At the MGGAC level, the calcium tin nitride CaSnN2 (#129) shows a median optical transition energy of 6.524 eV. According to MACE-MPA-0 (machine-learned potential), Ga3Al2N4Sb (#8) has a formation energy from the elements of -0.50 eV/atom. According to PET-OMat-S+D3(BJ) (machine-learned potential), the silver hafnium tungsten oxide Ag2HfWO6 (#225) has a compression modulus of 192 GPa. At the HISS level, the Gd-Pd-Sn compound GdPdSn (#189) shows a volume per atom of 22.0 Å^3/atom. In the lab, GdPdSn (Pnma) shows a volume of 22.08 Å³/atom (diffraction). According to BEEF-vdW, Rb2ZnGeSe4 (#121) has a volume per atom of 30.5 Å^3/atom. At the DFT (PBEsol) level, the Ta-Mn-Ni compound Ta5Mn4Ni (#123) shows an elastic stiffness constant C33 of 359.2 GPa, an elastic stiffness constant C44 of 77.08 GPa, a Poisson's ratio (Hill) of 0.343, a polycrystalline longitudinal elastic wave velocity v_l of 5.103 km/s, a S-wave velocity of the polycrystalline material of 2.493 km/s and an elastic-constant Debye temperature T_D of 346.6 K. At the MACE-MPA-0 (machine-learned potential) level, the strontium hafnium oxide Sr4Hf3O10 (#139) shows a volume per atom of 14.7 Å^3/atom. According to r2SCAN meta-GGA, GdSb2O4Cl (#123) has an elastic stiffness constant C33 of 100.2 GPa, an elastic stiffness constant C44 of 24.43 GPa, a largest atomic spin magnetic moment of 6.745 μB, a Poisson's ratio (Hill) of 0.276, a polycrystalline longitudinal elastic wave velocity v_l of 4.670 km/s and a S-wave velocity of the polycrystalline material of 2.597 km/s.